First-principles data

When Al₆GaAs₅Sb₂ (space group No. 160) is calculated with r2SCAN meta-GGA, the mean atomic volume is 24.7 Å3/atom.
We ran GLLB-SC on SiGeC3 (space group Cm) and found that its calculated bandgap is 1.20 eV.
When the calcium nickel oxide CaNi₄O₈ (space group No. 166) (+0.5% biaxial strain in the (0001) plane) is calculated with DFT (PBEsol), the electronic density of states near the Fermi level (within about 0.4 eV) is 0.604 states/eV per atom, the degree of spin polarisation around E_F is 31.02 %, the largest on-site spin moment is 1.263 Bohr magnetons, the energy difference ΔE with respect to the unstrained lattice is 0.460 meV per atom and the average in-plane normal stress (+ tensile, − compressive) is 1.437 GPa.
When Cu₂Sc₂Ba₃O₅S₂ (space group No. 139) (-1.5% uniaxial strain along [001]) is calculated with r2SCAN meta-GGA, the energy difference ΔE with respect to the unstrained lattice is 0.900 meV per atom and the uniaxial tensile stress (negative in compression) is -1.151 GPa.
We ran revTPSS on ordered AlSb₀.₅As₀.₅ (space group No. 115) and found that its mean atomic volume is 26.1 Å3/atom.
We ran HSE06 hybrid DFT on the strontium iron antimonide SrFe₂Sb₂ (space group No. 164) (remark: doubtful: it relaxed to a cell whose proportions differ from the given one's by over 8%) and found that its magnetization M is 1.44 μ_B/atom.
We ran DFT (PBEsol) on Sr2PdAg (space group P4/mmm) and found that its stiffness matrix element C13 is 27.00 GPa, its stiffness matrix element C33 is 60.03 GPa, its stiffness matrix element C44 is 18.84 GPa, its ħω_p (directional average) is 4.771 eV, its bare in-plane plasma frequency ω_p,ab is 4.814 eV and its Drude plasma energy ħω_p along the c axis is 4.681 eV.
We ran MACE-MPA-0 (machine-learned potential) on the vanadium molybdenum silicide V₂MoSi₂ (space group No. 127) and found that its G_H is 117.1 GPa, its Hill-averaged Young's modulus is 297.8 GPa, its stiffness matrix element C11 is 393.4 GPa, its stiffness matrix element C12 is 164.8 GPa, its stiffness matrix element C13 is 147.8 GPa and its stiffness matrix element C33 is 280.7 GPa.
When InGaSeTe (space group P3m1) (-1% biaxial strain in the (0001) plane) is calculated with optB88-vdW, the energy difference ΔE with respect to the unstrained lattice is 1.468 meV per atom and the average in-plane normal stress (+ tensile, − compressive) is -0.752 GPa.
We ran r2SCAN meta-GGA on the lanthanum yttrium sulfide LaYS₂ (space group No. 166) and found that its E_f is -2.39 eV per atom.
We ran LAK on the scandium zirconium nitride ScZrN₂ (space group No. 166) and found that its electronic density of states near the Fermi level (within about 0.2 eV) is 0.240 states/eV per atom and its Fermi velocity averaged over the Fermi surface is 8.157 10⁵ m/s.
When Ti₂RhAl₃ intermetallic (space group No. 156) is calculated with HSE06 hybrid DFT, the calculated bandgap is 0.00 eV.
When chalcopyrite copper indium diselenide (space group No. 122) (+0.8% uniaxial strain along [110]) is calculated with r2SCAN0, the calculated bandgap is 1.61 eV. In the lab, unstrained CuInSe2 (I-42d) shows a band gap of 1.0 eV.
When wurtzite magnesium telluride (space group No. 186) is calculated with BLYP (remark: without LO-TO splitting), the highest phonon wavenumber at q = 0 (without LO–TO splitting) is 244 1/cm.
When the cobalt nickel gallium germanide Co₃NiGa₄Ge₄ (space group No. 121) is calculated with HSE06 hybrid DFT (remark: not the ground state), the E_f is -0.20 eV per atom.
When scheelite-type calcium molybdate (+1% biaxial strain in the (001) plane) is calculated with DFT-LDA, the mean atomic volume is 12.4 Å3/atom. In experiments on unstrained CaMoO4 (I41/a), the volume is 12.98 Å³/atom (diffraction).
When the lanthanum cobalt phosphide LaCoP (space group No. 109) is calculated with r2SCAN meta-GGA (remark: doubtful: a missing or small moment may come from starting with too little spin, or none), the E_f is -0.99 eV per atom.
When MoN2 (space group P-6m2) is calculated with r2SCAN meta-GGA (remark: without LO-TO splitting), the highest phonon wavenumber at q = 0 (without LO–TO splitting) is 1086 1/cm.
When the cesium yttrium indium chloride CsYIn₂Cl₆ (space group No. 146) is calculated with r2SCAN meta-GGA, the ⟨ε_∞⟩ is 3.119, the directionally averaged long-wavelength refractive index is 1.766 and the signed birefringence (n_ε − n_ω) is -0.033.
We ran HSE06 hybrid DFT on TeO2 (space group Fdd2) (at 10 GPa) and found that its calculated E_g^dir is 5.298 eV. Experimentally, TeO2 (alpha-TeO2 (paratellurite), P41212) at ambient pressure has a smallest direct gap of 3.79 eV (powder, diffuse reflectance spectroscopy).
We ran MACE-MPA-0 (machine-learned potential) on the silver aluminum tin sulfide AgAlSnS₄ (space group No. 82) (remark: without LO-TO splitting) and found that its highest phonon wavenumber at q = 0 (without LO–TO splitting) is 417 1/cm.
We ran HISS on YZrPd₂ intermetallic (space group No. 38) and found that its mean atomic volume is 20.5 Å3/atom.
When CaCu intermetallic (space group No. 63) (on the lattice of SrCu) is calculated with DFT (PBEsol), the ρ(300 K) is 10.7 uOhm cm.
We ran optB88-vdW on BaRh2GaAs (space group I4mm) (-0.5% biaxial strain in the (100) plane) and found that its electronic density of states near the Fermi level (within about 0.2 eV) is 0.322 states/eV per atom, its energy difference ΔE with respect to the unstrained lattice is 0.383 meV per atom and its average in-plane normal stress (+ tensile, − compressive) is -0.553 GPa.
When HfSi₅C₆ (space group No. 146) (-1.5% biaxial strain in the (0001) plane) is calculated with evGW@r2SCAN, the calculated E_g^dir is 3.139 eV.
When the gallium aluminum phosphide GaAl₂P₃ (space group No. 119) (+2.4% uniaxial strain along [001]) is calculated with r2SCAN meta-GGA, the lattice parameter a is 3.839 Å, the lattice parameter c is 16.77 Å, the calculated density is 2.911 g/cm3, the mean nearest-neighbor separation is 2.373 Å, the d_min(Al–first shell) is 2.373 Å and the longest Al bond length in the first coordination shell is 2.376 Å.
We ran WC on the potassium carbide KC (space group No. 71) and found that its E_f is 0.27 eV per atom.
We ran MACE-MPA-0 (machine-learned potential) on the hafnium gold aluminum silicide Hf₃AuAl₃Si₂ (space group No. 189) and found that its E_f is -0.56 eV per atom.
When ordered GaTe₀.₅Se₀.₅ (space group No. 187) is calculated with optPBE-vdW, the frequency of the lowest Γ-point optical mode (negative values denote imaginary frequencies) is 19.79 1/cm.
When the yttrium silver gallium silicide Y₂Ag₄Ga₃Si (space group No. 38) is calculated with r2SCAN meta-GGA, the mean atomic volume is 19.2 Å3/atom.
When PtCu₃ intermetallic (space group No. 221) is calculated with WC+SOC, the electronic density of states near the Fermi level (within about 0.2 eV) is 0.496 states/eV per atom and the Fermi velocity averaged over the Fermi surface is 5.274 10⁵ m/s.
When MoLuO₄Br (space group No. 2) (-0.8% uniaxial strain along [001]) is calculated with HSE06 hybrid DFT (remark: without LO-TO splitting), the highest phonon wavenumber at q = 0 (without LO–TO splitting) is 991 1/cm.